Calculated properties

## Zr8C4O in P-4m2, +0.5% biaxial strain in the (001) plane
DFT (r2SCAN) results
cell volume per atom: 16.0 A^3/atom

## NaCl-type uranium antimonide
AM05+SOC results
magnetic moment per atom: 1.02 Bohr magnetons per atom

## cubic Hf₆ScGaN in F4̄3m, no. 216
hybrid DFT (HSE06) results
remark: doubtful: it includes the strain energy of another functional's geometry
formation enthalpy: -0.44 eV/atom

## Ca2Pd2GaSn3 in Cm
DFT (r2SCAN) results
formation enthalpy: -0.69 eV/atom

## Ba2Na4Sn2SeS5Te2 in Cm
DFT (r2SCAN) results
remark: doubtful: it includes the strain energy of another functional's geometry
formation enthalpy: -1.31 eV/atom

## hexagonal Mn₄SnSb₃ in P6̄m2, no. 187, spins 120° spiral
DFT-PBEsol results
highest spin moment of any atom: 2.612 μ_B

## orthorhombic BaAuGa₂ in Cmcm, no. 63
PET-OMAD-S (machine-learned potential) results
bulk elastic modulus: 49 GPa

## rock-salt InAs in Fm-3m, at 1 GPa
LAK results
calculated bandgap: 0.00 eV
measured: InAs (zinc blende, F-43m) at ambient pressure: band gap = 0.42 eV

## CuBS2 in P21, +1.5% uniaxial strain along [001]
v2-sregTM results
calculated bandgap: 1.32 eV
measured: unstrained CuBS2 (I-42d): band gap = 3.61 eV (powder, UV-Vis diffuse reflectance)

## orthorhombic Hg₂SnSiP₄ in Fmm2, no. 42
DFT (r2SCAN) results
energy relative to the I4̄ ordering: 45.42 meV per atom

## tetragonal Sr₆SnSiO₂ in P4/mmm, no. 123
DFT (r2SCAN) results
cell volume per atom: 26.5 A^3/atom

## tetragonal SnSi₄ in I4₁/amd, no. 141, on the lattice of GeSi4
GFN1-xTB (tight binding) results
polycrystalline shear modulus in the Voigt-Reuss-Hill approximation: 27.43 GPa
Young's modulus E in the Hill approximation: 75.86 GPa
elastic stiffness coefficient c11: 157.8 GPa
elastic stiffness coefficient c12: 72.21 GPa
elastic stiffness coefficient c13: 92.44 GPa
elastic stiffness coefficient c33: 139.3 GPa

## tetragonal Al₅PSb₄ in I4̄, no. 82
PET-MAD-S 1.6 (machine-learned potential) results
cell volume per atom: 27.4 A^3/atom

## CrCo7 in P4/mmm
MACE-MPA-0 (machine-learned potential) results
cell volume per atom: 10.9 A^3/atom

## monoclinic NiTi₂Te₄ in C2/m, no. 12
DFT (r2SCAN) results
bulk elastic modulus: 65 GPa

## tetragonal holmium polonide (HoPo) in I4/mmm, no. 139, +1% biaxial strain in the (001) plane
DFT (LDA) results
magnetic moment per atom: 0.00 Bohr magnetons per atom

## Ti2IrRhCo2Al2 in P-4m2
DFT (r2SCAN) results
cell volume per atom: 13.4 A^3/atom

## orthorhombic Au₃AgBi₂In₂ in Pmmm, no. 47
DFT-PBEsol results
calculated bandgap: 0.00 eV

## BaSrZrTaO6 in P42/mmc
DFT (r2SCAN) results
cell volume per atom: 14.0 A^3/atom

## tetragonal Zn₅In₂S₈ in I4̄m2, no. 119
DFT-PBEsol results
formation enthalpy: -0.72 eV/atom

## orthorhombic iridium diboride (IrB₂) in Pmmn, no. 59, at 10 GPa
DFT-PBEsol results
cell volume per atom: 9.1 A^3/atom

## trigonal Nb₃WSi₂C₆ in P3m1, no. 156, +3% shear strain between [11-20] and [0001]
MN15-L results
remark: doubtful: the average over energy may be far from the value at the Fermi level itself, and can even change the other way
DOS within ~0.4 eV of EF: 0.422 states/eV per atom

## InGaSSe2 in P3m1
rev-vdW-DF2 results
formation enthalpy: -0.48 eV/atom

## monoclinic CuInCl₄ in C2/m, no. 12
r2SCAN+D3(BJ) results
average distance from the Cl site to its 3 nearest neighbors: 2.539 angstrom